Calculated properties

* body-centered cubic potassium, (001)-oriented surface, 15.6 Å slab: DFT (PBEsol) calculated band gap E_g 0.00 eV [experimental value: bulk K (Im-3m): band gap = 0 eV (a metal, no gap)]
* tetragonal PrAu2Al2 (P4/nmm, no. 129), (100)-oriented surface, 4.4 Å slab: DFT (PBEsol) calculated band gap E_g 0.00 eV
* orthorhombic InGaAlAs3 (Imm2, no. 44), (010)-oriented surface, 8.3 Å slab: DFT (PBE) calculated band gap E_g 1.07 eV
* TiAl3-type VPt3: DFT (PBE) calculated band gap E_g 0.00 eV